First-principles data

Within r2SCAN+DMFT at 600 K with a fixed double counting, Hf2Fe7 in C2/m is found to have a magnetic-ion contribution to the states at the poorer edge of the DMFT gap (0 if there is no gap or a wide band sets it) of 0.00 % and a site-averaged persistent magnetic moment μ_Fe in DMFT of 1.09 Bohr magnetons. Within r2SCAN, olivine-type LiCaAsO₄ is found to have a volume of 12.9 Å^3/atom. Within derived from the RPA on the spins' coupling (on r2SCAN+U's orbitals), monoclinic WO(PO₄) in C2/c, No. 15 is found to have a RPA stabilization energy of the lowest antiferro- or ferrimagnetic order over FM of 11 meV per magnetic atom. Within G0W0 from r2SCAN (with r2SCAN's spin-orbit coupling added), orthorhombic HgZn₂Te₂Se in Cmc2₁, No. 36 is found to have a calculated smallest direct gap from G0W0 with spin-orbit coupling of 1.37 eV and a calculated G₀W₀+SOC gap difference Eg(direct) − Eg(fundamental) of 0.00 eV. Within the RPA on formation and cohesion (on r2SCAN's orbitals), orthorhombic titanium zinc nitride (Ti₃ZnN) in Cmcm, No. 63 (remark: from hcp Ti) is found to have a RPA formation energy of -0.894 eV atom⁻¹. Within r2SCAN, tetragonal strontium iridium boride (SrIr₄B₄) in P4₂/n, No. 86 is found to have a bulk elastic modulus of 230 GPa. rhombohedral Rb₂Sr(CO₃)₂ in R3̄m, No. 166 was studied in HSE06, where its calculated band gap equals 5.95 eV. Within PBEsol+DMFT at 600 K, paramagnetic, trigonal BaAg₂MnV₂O₈ in P3̄, No. 147 is found to have a largest instantaneous local magnetic moment along one axis from DMFT of 4.78 Bohr magnetons, a largest long-time local moment (z component, paramagnetic DMFT) of 4.76 Bohr magnetons and a DMFT band gap in the paramagnetic phase of 2.32 eV. Within r2SCAN+rVV10, monoclinic Ca₃NBr₃ (001) in P2₁/m, No. 11 is found to have a specific surface energy of 0.21 J m-2. Within r2SCAN, the (211) surface of MnCu2Ag in Fm-3m is found to have a specific surface energy of 1.44 J m-2. Within r2SCAN, chalcopyrite CuAlS2 in I-42d is found to have a modulus of rigidity (G) of 38 GPa and an elastic modulus of 100 GPa. Within r2SCAN, orthorhombic Ni-Pd-Zn compound Ni₅Pd₁₂Zn in Cmmm, No. 65 (remark: the magnetic order is undecided) is found to have a net spin moment of 0.44 μB/atom. Within r2SCAN+U, β-NiC₂O₄ is found to have a calculated min. direct gap of 3.95 eV. Measurements on Na2Mo3Te3O16 (C2) find a volume of 14.07 Å³/atom (293 K, diffraction). monoclinic Na₂Mo₃Te₃O₁₆ in C2, No. 5 was studied in r2SCAN, where its volume equals 14.1 Å^3/atom. Within HSE06, Na2MnO3 in C2/m is found to have a volume of 10.3 Å^3/atom. Within r2SCAN+rVV10, spinel MgIn₂S₄ is found to have a bulk elastic modulus of 75 GPa.